Simulation summary

Hg3CdS4 in #215
functional: GGA-PBEsol
remark: without LO-TO splitting
highest-frequency Γ mode without LO–TO splitting: 278 1/cm

Hg2Be2STe3 in #25, biaxially strained by -3% in the (001) plane, cell otherwise fixed
functional: HSE
remark: without LO-TO splitting
highest-frequency Γ mode without LO–TO splitting: 530 1/cm

Co4Fe3Ge in #123, under 4 GPa
functional: GGA-PBEsol
remark: without LO-TO splitting
highest-frequency Γ mode without LO–TO splitting: 314 1/cm

AlCuTe2 in #122, under biaxial strain of -2.4% in the (001) plane
functional: HSE
remark: without LO-TO splitting
highest-frequency Γ mode without LO–TO splitting: 338 1/cm

ZnTe in #216
functional: GGA-PBEsol
remark: without LO-TO splitting
highest-frequency Γ mode without LO–TO splitting: 182 1/cm
experimental value: highest zone-centre phonon 177 cm⁻¹ (zinc blende, single crystal, 300 K, off-resonance Raman)

CoAu2Sr2O2S2 in #139
functional: GGA-PBEsol
remark: without LO-TO splitting
highest-frequency Γ mode without LO–TO splitting: 466 1/cm

PbTlI3 in #148
functional: HSE
remark: without LO-TO splitting
highest-frequency Γ mode without LO–TO splitting: 95 1/cm

Sn3CdZnO8 in #8
functional: GGA-PBEsol
remark: without LO-TO splitting
highest-frequency Γ mode without LO–TO splitting: 648 1/cm

PdSe2Br2Cl4 in #2, under 4 GPa
functional: PET-OMAD-S+D3(BJ) (machine-learned potential)
remark: without LO-TO splitting
highest-frequency Γ mode without LO–TO splitting: 388 1/cm

LiSr2AgO4 in P4/mmm, +3% uniaxial strain along [001]
functional: HSE
remark: without LO-TO splitting
highest-frequency Γ mode without LO–TO splitting: 608 1/cm

WPtAg in P4/nmm, +2.4% biaxial strain in the (001) plane, other dimensions held
functional: GGA-PBEsol
remark: without LO-TO splitting
highest-frequency Γ mode without LO–TO splitting: 208 1/cm

Na3SbS2Se2 in #42
functional: r²SCAN
remark: without LO-TO splitting
highest-frequency Γ mode without LO–TO splitting: 381 1/cm

high-pressure clinoenstatite (MgSiO3) in C2/c, -0.75% biaxial strain in the (001) plane
functional: PET-OMat-S (machine-learned potential)
remark: without LO-TO splitting
highest-frequency Γ mode without LO–TO splitting: 1033 1/cm
experimental value: unstrained MgSiO3 (R-3): highest zone-centre phonon 802 cm⁻¹ (powder, 293 K, Raman spectroscopy)

La6Sb3Se2S in #12, +3% [010] uniaxial strain, lateral dimensions fixed
functional: r²SCAN
remark: without LO-TO splitting
highest-frequency Γ mode without LO–TO splitting: 191 1/cm

HgMg3Te4 in #215, under 4 GPa
functional: GGA-PBEsol
remark: without LO-TO splitting
highest-frequency Γ mode without LO–TO splitting: 295 1/cm

TiHf3C2N2 in #99
functional: MACE-MPA-0 (machine-learned potential)
remark: without LO-TO splitting
highest-frequency Γ mode without LO–TO splitting: 585 1/cm

Au2MgBa in #166
functional: SOGGA
remark: without LO-TO splitting
highest-frequency Γ mode without LO–TO splitting: 263 1/cm

ZrYN2 in #166
functional: MACE-MPA-0 (machine-learned potential)
remark: without LO-TO splitting
highest-frequency Γ mode without LO–TO splitting: 497 1/cm

Al3Ga2P2Sb3 in #160, under 1.5 GPa
functional: PET-OMAD-S (machine-learned potential)
remark: without LO-TO splitting
highest-frequency Γ mode without LO–TO splitting: 378 1/cm

ZnBeTe2 in #115, ε_[001] = -0.75%, uniaxial
functional: GGA-PBEsol
remark: without LO-TO splitting
highest-frequency Γ mode without LO–TO splitting: 478 1/cm

GaInPSb in #25
functional: PET-OMat-S (machine-learned potential)
remark: without LO-TO splitting
highest-frequency Γ mode without LO–TO splitting: 298 1/cm

ZrHf2S4Te2 in #156, under 1 GPa
functional: rVV10
remark: without LO-TO splitting
highest-frequency Γ mode without LO–TO splitting: 307 1/cm

Ga2In2Ba in #139, under 6 GPa
functional: HSE
remark: without LO-TO splitting
highest-frequency Γ mode without LO–TO splitting: 250 1/cm

Pb3SnSe4 in P4/mmm
functional: GFN1-xTB (tight binding)
remark: without LO-TO splitting
highest-frequency Γ mode without LO–TO splitting: 181 1/cm